r²SCAN gives Zr substituting for Nb in VTaNbC3 (P3m1) (1 in 4) (remark: doubtful: the cells may differ in a second way, such as a distortion that only some of them made, so their differences needn't come from the stated change) a density of states within about 0.4 eV of the Fermi level of 0.348 states/eV per atom. PBE0@PBE gives cubic potassium fluorosilicate(110) (Fm-3m, No. 225) (5.7 Å thick layer) an ionization energy of 10.51 eV. LDA predicts that a neutral N vacancy in MoN (P63/mmc) (32-atom cell, N-rich) has a formation energy of 2.20 eV. r2SCAN+rVV10 gives the (100) face of stishovite (silica) (P42/mnm, No. 136) (10.5 Å thick layer) (remark: doubtful: it includes the strain energy of another functional's geometry) a surface energy of 1.68 J/m2. Measurements on SiO2 (phase not stated) find a mean surface energy of 0.287 J/m². PBE predicts that orthorhombic ordered Hf0.5Ti0.5GeSi(110) (F222, No. 22) (6.6 Å thick layer) has a density of states within about 0.2 eV of the Fermi level of 0.473 states/eV per atom. PET-OMat-S+D3(BJ) (machine-learned potential) gives cubic calcium hexaboride(110) (Pm-3m, No. 221) (8.8 Å thick layer) a surface energy of 3.18 J/m2. r²SCAN predicts that the P(Se) defect in a sheet of molybdenum diselenide (doped with 12.5% phosphorus) (remark: doubtful) has a work function of 5.59 eV. MACE-MPA-0 (machine-learned potential) gives trigonal Ta2NbC3 (P-3m1, No. 164) a formation energy of -0.61 eV/atom. PBE gives the Ga(Ni) defect in orthorhombic Fe3CoNi2 (Pmmm, No. 47) (site fraction 1/12) a substitution energy of -0.37 eV. r²SCAN predicts that trigonal ZrNb3C2N2 (P3m1, No. 156) has a lattice constant a of 3.085 Å and a lattice constant c of 10.95 Å. r²SCAN gives cesium hexaiodostannate double perovskite a volume of 46.1 Å³/atom. In the lab, it shows a volume of 43.67 Å³/atom (293 K, diffraction). PBEsol predicts that hexagonal RuIr(11-20) (P-6m2, No. 187) (6.8 Å thick layer) has a work function of 4.71 eV. PET-OMat-S (machine-learned potential) predicts that hexagonal MoRu(11-20) (P-6m2, No. 187) (6.8 Å thick layer) has a surface energy of 2.59 J/m2. HSE06@PBE predicts that the (11-20) surface of In2AlSb3 (P3m1) (4.5 Å film) has an ionization energy of 5.19 eV. LDA gives Zn substituting for Hg in HgTi3 (Pm-3m) (1 in 8) a density of states within about 0.4 eV of the Fermi level of 1.284 states/eV per atom. optB88-vdW gives orthorhombic ScTaB4 (Pmmm, No. 47) a density of states within about 0.4 eV of the Fermi level of 0.115 states/eV per atom. PBE predicts that tetragonal LaRhGe3(100) (I4mm, No. 107) (4.5 Å thick layer) (remark: doubtful) has a density of states within about 0.2 eV of the Fermi level of 0.714 states/eV per atom. PET-OMat-S (machine-learned potential) predicts that rhombohedral MgLa2TiO6 (R-3, No. 148) has a volume of 12.4 Å³/atom. When MgLa2TiO6 (P21/c) is measured, the volume is 12.10 Å³/atom (diffraction). PBE gives orthorhombic ordered Na0.5Li0.5C(100) (Imm2, No. 44) (6.1 Å thick layer) a surface energy of 0.33 J/m2. r²SCAN predicts that trigonal Al3PAs2(11-20) (P3m1, No. 156) (4.0 Å thick layer) has a surface energy of 0.72 J/m2. MACE-MPA-0 (machine-learned potential) predicts that a neutral O vacancy (4-fold site) in La2O3 (C2/m) (under -2.4% of biaxial strain in the (10-10) plane, 30-atom cell, O-rich) has a formation energy of 5.96 eV. MACE-MPA-0 (machine-learned potential) gives hexagonal W4Mo3N7 (P-6m2, No. 187) a bulk modulus of 451 GPa. LDA predicts that an atomically thin sheet of monoclinic TiPtSe2Te2 (Cm, No. 8) (1 monolayer) (remark: doubtful: it includes the strain energy of another functional's geometry) has a formation energy of -0.59 eV/atom. PBE+D3(BJ) gives a sheet of SnZnS2 (remark: doubtful) an ionization energy of 5.85 eV. revPBE gives rhombohedral trinickel disulfide(0001) (R32, No. 155) (9.3 Å thick layer) a density of states within about 0.2 eV of the Fermi level of 1.014 states/eV per atom. PBEsol predicts that monoclinic ordered MgGe0.5Si0.5N2 (Pc, No. 7) has a volume of 11.2 Å³/atom. PBEsol predicts that tetragonal ordered In0.25Ga0.25Al0.5Sb (I-42m, No. 121) (remark: doubtful) has a mean electronic relative permittivity of 16.51 and a long-wavelength refractive index (mean over directions) of 4.063. revPBE gives orthorhombic Au3Bi(001) (Pmmn, No. 59) (12.3 Å thick layer) (remark: doubtful) a density of states within about 0.2 eV of the Fermi level of 0.369 states/eV per atom. PBEsol gives the Ge(P) defect (site 1 of 2) in tetragonal ordered InP0.75As0.25 (I-42m, No. 121) (site fraction 1/12) (remark: doubtful) a net spin moment of the cell of 0.258 μB and a largest spin moment on one atom of 0.029 μB. PBE predicts that rhombohedral ordered Mg0.5Zn0.5O(10-10) (R-3m, No. 166) (4.4 Å thick layer) has an ionization energy of 4.17 eV. PW91 predicts that a slab cut parallel to the (110) plane of CoTi (around 8 Å in thickness) has a work function of 3.74 eV. LDA gives a sheet of ZrSnS4 (P2/m) (1 layer) an electron affinity of 6.61 eV.